rigid-ion Morse (force field) gives Sn2ZrGeSi4O16 in Fmmm a volume of 10.0 Å^3/atom. PBE+D3(BJ) predicts that InSbSTe2 in R3m has a volume of 28.2 Å^3/atom. DFT-PBE predicts that Cu in Fm-3m has a volume of 12.0 Å^3/atom. Measurements on it find a volume of 11.83 Å³/atom (diffraction). MACE-MPA-0 (machine-learned potential) gives HfZrO4 in P2_1 a volume of 12.0 Å^3/atom. DFT (LDA) predicts that AgCrSTe in Cm has a volume of 19.9 Å^3/atom. DFT-PBEsol gives CsCdBr3 in P63/mmc a volume of 33.7 Å^3/atom. Experiment gives CsCdBr3 (P63mc) a volume of 34.87 Å³/atom (293 K, diffraction). DFT-PBE predicts that RuSi2 in Fm-3m has a volume of 15.3 Å^3/atom. PET-OMAD-S (machine-learned potential) predicts that Re2CrMoO12 in I4/mmm has a volume of 12.9 Å^3/atom. PET-MAD-S 1.6 (machine-learned potential) predicts that InGaNAs in R3m has a volume of 19.0 Å^3/atom. MACE-MPA-0 (machine-learned potential) gives HfTiO4 in I4_1/a a volume of 10.9 Å^3/atom. EAM (force field) gives FePtNi in P3m1 a volume of 12.1 Å^3/atom. PBE+D3(BJ) predicts that zinc-blende CdSe in F-43m has a volume of 28.3 Å^3/atom. In experiments on CdSe (P63mc), the volume is 28.05 Å³/atom (diffraction). DFT (r2SCAN) predicts that BaSrO2 in R-3m has a volume of 19.2 Å^3/atom. DFT-PBEsol gives NiFe in R-3m a volume of 10.7 Å^3/atom. As measured, NiFe (P4/mmm) has a volume of 11.49 Å³/atom (diffraction). MACE-MPA-0 (machine-learned potential) gives Sn2SiGeO8 in Cmmm a volume of 10.6 Å^3/atom. PET-MAD-S 1.6 (machine-learned potential) predicts that IrTe2 in P-3m1 has a volume of 24.7 Å^3/atom. When IrTe2 (C2) is measured, the volume is 23.77 Å³/atom (100 K, diffraction). DFT (LDA) gives In2AlGaSb4 in I-42m a volume of 30.5 Å^3/atom. PET-OMat-S (machine-learned potential) predicts that Al2BAs3 in P3m1 has a volume of 20.4 Å^3/atom. DFT-PBE gives alpha-CsPbI3 a volume of 52.4 Å^3/atom. Measurements on CsPbI3 (Pnma) find a volume of 44.39 Å³/atom (293 K, diffraction). DFT-PBEsol predicts that AlIn3 in Pm-3m has a volume of 23.6 Å^3/atom. PET-OMat-S (machine-learned potential) gives GaH3 in Fd-3m a volume of 12.7 Å^3/atom. rigid-ion Morse (force field) gives normal spinel Mg2SnO4 a volume of 11.6 Å^3/atom. rVV10 gives CdCl2 in R-3m a volume of 25.0 Å^3/atom. In the lab, CdCl2 (R-3m) shows a volume of 24.94 Å³/atom (diffraction). DFT-PBEsol gives LaYTa2O8 in P2 a volume of 12.8 Å^3/atom. DFT-PBEsol gives La2MnGa6 in Fm-3m a volume of 19.5 Å^3/atom. rigid-ion Morse (force field) predicts that Mg3ZnSi2O8 in P-3m1 has a volume of 10.7 Å^3/atom. DFT-PBEsol gives Au4PbSiP4 in Amm2 a volume of 19.8 Å^3/atom. DFT-PBEsol predicts that HfZrSi2SeS in Imm2 has a volume of 17.1 Å^3/atom. SevenNet-0 (machine-learned potential) predicts that Li6TaNb2O6 in P-31m has a volume of 9.3 Å^3/atom. Stillinger-Weber (force field) predicts that Cd2HgS2Te in P3m1 has a volume of 27.7 Å^3/atom. PBE+D3 predicts that LuInGaAlO6 in Cm has a volume of 11.7 Å^3/atom. rigid-ion Morse (force field) predicts that ilmenite-type MgGeO3 has a volume of 9.9 Å^3/atom. Measurements on it find a volume of 9.67 Å³/atom (diffraction).